Simulation summary

compound, space group, system, functional, remark, result, measured
Ni3CoFe2B6, "Amm2, #38", -, GGA-PBEsol, -, lattice constant a 2.997 Å; lattice constant b 8.545 Å; lattice constant c 7.261 Å; density 7.350 g/cm³; mean distance to the nearest neighbour 1.949 Å; shortest distance from Co to its first shell of neighbours 2.087 Å, -
WS2, -, "nanosheet, ε_biax = +4.8% in plane", HSE, -, ionization energy 5.85 eV, -
In2CaSi2, "P4mm, #99", -1% equibiaxial strain in (001), PET-MAD-S 1.6 (machine-learned potential), -, "energy relative to the unstrained cell 1.500 meV/atom; mean in-plane stress, positive in tension -0.876 GPa", -
ordered Ge0.25Si0.75O2, "P2/m, #10", -, rigid-ion Morse (force field), -, volume 8.6 Å³/atom, -
HfZnMgSe4, "C2/m, #12", -, DFT-LDA, doubtful, mean electron effective mass 0.44 m_e, -
CoCu2Pd3In6, P2/m, -, r²SCAN, -, net magnetic moment 0.09 μB/atom, -
CdRbF3, "Pm-3m, #221", -0.75% equibiaxial strain in (110), GGA-PBE, doubtful, hole mass (harmonic mean over directions) 0.990 m_e, -
ordered Hf0.75Ti0.25O2, "P-43m, #215", -, GGA-PBEsol, doubtful: two programs disagree under PBEsol, static dielectric constant 30.5, -
GaCoCr2, "Fm-3m, #225", under 6 GPa pressure, GGA-PBE, doubtful, density of states within about 0.2 eV of the Fermi level 1.061 states/eV per atom; spin polarisation near the Fermi level 65.59 %, -
SbB3N4, P-6m2, -, rev-vdW-DF2, -, density of states within about 0.2 eV of the Fermi level 0.301 states/eV per atom, -
GaInO3, "R32, #155", "+2% biaxial strain parallel to (0001), zero out-of-plane strain", GGA-PBEsol, -, computed smallest direct gap 1.500 eV, "unstrained GaInO3 (β-Ga2O3 type, C2/m): band gap = 3.3 eV (approximate)"
Ta4HfC5, "R-3m, #166", -1% equibiaxial strain in (0001), GGA-PBEsol, -, "density of states within about 0.2 eV of the Fermi level 0.276 states/eV per atom; energy relative to the unstrained cell 4.338 meV/atom; mean in-plane stress, positive in tension -6.238 GPa", -
Nb2CS2, -, "nanosheet, +2% uniaxial strain along the shortest lattice vector", GGA-PBE, -, work function 5.58 eV, -
GaSe, -, "nanosheet, εxx = +1.6%, other strain components zero, x ∥ shortest lattice vector", GGA-PBEsol, -, "energy relative to the unstrained cell 1.568 meV/atom; uniaxial stress, positive in tension 1.150 N/m", -
AlYO3, "Pnma, #62", -, GGA-PBEsol, doubtful, energy relative to the Pm-3m structure -131.5 meV/atom, -
NbAlO4, "P-4m2, #115", -, WC, -, computed smallest direct gap 2.241 eV, -
ordered GeS0.25Se0.75, "P4/mmm, #123", -, r²SCAN, without LO-TO splitting, highest zone-center phonon frequency 196 cm-1, -
cristobalite-type BPO4, -, -, GGA-PBE, -, lattice constant a 4.440 Å; lattice constant c 6.711 Å; density 2.656 g/cm³; mean distance to the nearest neighbour 1.485 Å; shortest distance from O to its first shell of neighbours 1.473 Å; longest distance from O to its first shell of neighbours 1.543 Å, "a = 4.345, c = 6.641 Å (powder, 295 K, X-ray diffraction), density = 2.81 g/cm³"
anatase HfO2, I41/amd, -, MACE-MPA-0 (machine-learned potential), -, shear modulus (Hill average) 45.59 GPa; Young's modulus (Hill average) 125.2 GPa; energy relative to the P21/c structure 4.67 meV/atom; Poisson's ratio (Hill average) 0.373; longitudinal speed of sound in a polycrystal 5.253 km/s; transverse speed of sound in a polycrystal 2.361 km/s, "HfO2 (P21/c): shear modulus = 109.2 GPa (powder, sonic resonance at room temperature); HfO2 (phase not stated): Young's modulus = 220 GPa, Poisson's ratio = 0.2"
RbOH, "Cmcm, #63", -, PBE0@PBE, -, computed band gap 5.35 eV, -
Mo2CoKO8, "C2/m, #12", -, PBE+U, -, formation energy -1.94 eV/atom, -
L10 FePt, P4/mmm, -0.5% biaxial strain in the (001) plane, SevenNet-0 (machine-learned potential), without LO-TO splitting, highest zone-center phonon frequency 138 cm-1, -
SnGeSb4Te8, "C2/m, #12", -, DFT-LDA, doubtful: the gap is so narrow that the bands may be crossed or inverted, computed smallest direct gap 0.128 eV, -
TiZrLaLiO6, "P2/m, #10", -, PBE+U, -, lowest optical phonon at the zone centre (negative if imaginary) -234.3 cm⁻¹, -
AlScO3, "R32, #155", under 2 GPa pressure, DFT-LDA, doubtful, hole mass (harmonic mean over directions) 1.749 m_e, -
diamond cubic Si, Fd-3m, -, GGA-PBEsol, without LO-TO splitting, highest zone-center phonon frequency 508 cm-1, "highest zone-centre phonon = 520 cm⁻¹ (diamond cubic, single crystal, micro-Raman)"
MgZn3O4, P3m1, "+2% biaxial strain in the (0001) plane, other dimensions held", HSE06@PBE, -, computed band gap 2.90 eV, "Mg0.25Zn0.75O (alloy, wurtzite, P63mc): band gap = 3.8 eV (film, 300 K, optical absorption)"
WTaSSe3, "P3m1, #156", -2.4% equibiaxial strain in (11-20), rev-vdW-DF2, -, "density of states within about 0.2 eV of the Fermi level 0.425 states/eV per atom; energy relative to the unstrained cell 8.847 meV/atom; mean in-plane stress, positive in tension -2.947 GPa", -
NbTa2VC4, "Pmm2, #25", -0.75% axial strain in the [100] direction, GGA-PBEsol, -, computed band gap 0.00 eV, -
Nb4TaZrN6, "P3m1, #156", -, PET-MAD-S 1.6 (machine-learned potential), -, elastic constant C44 171.2 GPa, -
CaF2-type CoSi2, -, "[110], [001] shear strain component = +2.25%", GGA-PBEsol, -, density of states within about 0.2 eV of the Fermi level 0.354 states/eV per atom; mean Fermi velocity 7.267 10⁵ m/s, -
ordered Ga0.5Al0.5Sb, "Ima2, #46", -, GGA-PBE, -, volume 30.4 Å³/atom, -